Calculated properties

With r2SCAN meta-GGA, we obtain for a (10$\bar{1}$0) slab of Ti$_5$CuGa$_3$ (P6$_3$/mcm, hexagonal) a surface energy of 1.80 J/m2.
With Boltzmann equation in the hybrid HSE06, we obtain for MgZnSnO4 (Imma) a share of the lattice thermal conductivity that is tunnelling between modes at 300 K by the Boltzmann equation in HSE06 of 1.80 %, a ratio of the lattice thermal conductivity in HSE06 at 300 K in the best direction to that in the worst of 1.39, a lattice thermal conductivity in HSE06 at 300 K in the worst direction of 16.54 W/(m K), a mean width of the phonons, as a share of their frequency, in HSE06 at 300 K of 1.2 % and a mean lattice thermal conductivity at 300 K by the Boltzmann equation in HSE06 of 18.98 W/(m K).
With Boltzmann equation in r²SCAN+rVV10, with Dy's mass set to 209, we obtain for DySbTe$_3$ (R3m, rhombohedral) (temperature: 300, mass of: Dy, mass: 209.0) a share of the lattice thermal conductivity that is tunnelling between modes at 300 K by the Boltzmann equation in r2SCAN, with one element's mass changed of 2.45 %, a share of the heat-carrying phonons' scattering that is by four-phonon collisions at 300 K by the Boltzmann equation in r2SCAN, with one element's mass changed of 6.7 %, a free path beyond which half of the heat is carried at 300 K by the Boltzmann equation in r2SCAN, with one element's mass changed of 34.6 nm, a lattice thermal conductivity along a at 300 K by the Boltzmann equation in r2SCAN, with one element's mass changed of 2.91 W/(m K), a lattice thermal conductivity along b at 300 K by the Boltzmann equation in r2SCAN, with one element's mass changed of 2.91 W/(m K) and a lattice thermal conductivity along c at 300 K by the Boltzmann equation in r2SCAN, with one element's mass changed of 0.91 W/(m K).
With ensemble Monte Carlo (on r²SCAN's valleys corrected by HSE06), we obtain for SrZn$_2$As$_2$ (P$\bar{3}$m1, trigonal) (remark: with couplings borrowed from higher states) a fall of the electrons' velocity between the field of its maximum and twice that field of 13 %, a maximum drift velocity of electrons of 1.09 10⁷ cm/s, a field at which electrons reach 90% of their maximum velocity of 18 kV/cm, an electron mobility along the field by Monte Carlo of 720 cm²/(V s), a mean energy of electrons at 100 kV/cm of 0.430 eV and a mean velocity of electrons over their first 50 nm at 100 kV/cm of 1.45 10⁷ cm/s.
With r2SCAN meta-GGA, we obtain for Nd2RhCu (P21/m) a volume of 23.2 Å³/atom.
Calculations on Nb12O29 (C2/m) with HSE06 hybrid DFT yield a formation energy of -2.74 eV/atom.
Calculations on a (102) slab of AgCuAl$_2$S$_4$ (I$\bar{4}$2m, tetragonal) with r²SCAN+rVV10 yield a surface energy of 0.68 J/m2.
With AMSET without the carriers' screening of phonons (r²SCAN's bands fitted to HSE06's, with spin-orbit coupling), we obtain for As2TeSe2 (C2/m) a mobility of holes at 600 K by AMSET of 10 cm²/(V s), a peak power factor with holes at 600 K by AMSET of 9.7 μW/(cm K²), a Seebeck coefficient with 10¹⁹ holes per cm³ at 600 K by AMSET of 413 μV/K, a peak figure of merit with holes at 600 K for an assumed lattice of 0.39, a mobility of holes at 600 K by AMSET along the second-best axis of 9 cm²/(V s) and a rate at which polar phonons scatter holes in the pure crystal at 600 K of 196.4 per ps.
With r²SCAN+rVV10, we obtain for KZnSb (P6$_3$/mmc, hexagonal) a net magnetic moment of 0.00 μB/atom.
With the Boltzmann equation for a metal (on r²SCAN's electron-phonon coupling, with PBEsol's spin-orbit correction), we obtain for Sc$_3$Hf$_2$Pb$_3$ (P6$_3$/mcm, hexagonal) a mean free path of electrons at 300 K in r2SCAN, with any correction for spin-orbit coupling of 4.0 nm, a phonon-limited resistivity at 300 K of 56.07 μΩ cm, a resistivity at 300 K of a square wire 8 nm wide in r2SCAN, with any correction for spin-orbit coupling of 47.1 μΩ cm, a Drude lifetime of the electrons at 300 K in r2SCAN, with any correction for spin-orbit coupling of 12.0 fs, a ratio of the highest to the lowest resistivity by direction in r2SCAN, with any correction for spin-orbit coupling of 1.99 and a phonon-limited resistivity at 300 K along the best direction in r2SCAN, with any correction for spin-orbit coupling of 37.49 μΩ cm.
Calculations on Ga$_2$AlN$_3$ (Cmc2$_1$, orthorhombic) with HSE06 hybrid DFT yield a theoretical least direct gap of 3.86 eV. In experiments on Ga2AlN3 (alloy, P63mc), the band gap is 4.09 eV (film, photoluminescence peak).
Calculations on a (130) slab of Cd$_4$Ge$_2$O$_7$(O$_3$) (Imm2, orthorhombic) with r2SCAN meta-GGA yield a surface energy of 0.76 J/m2.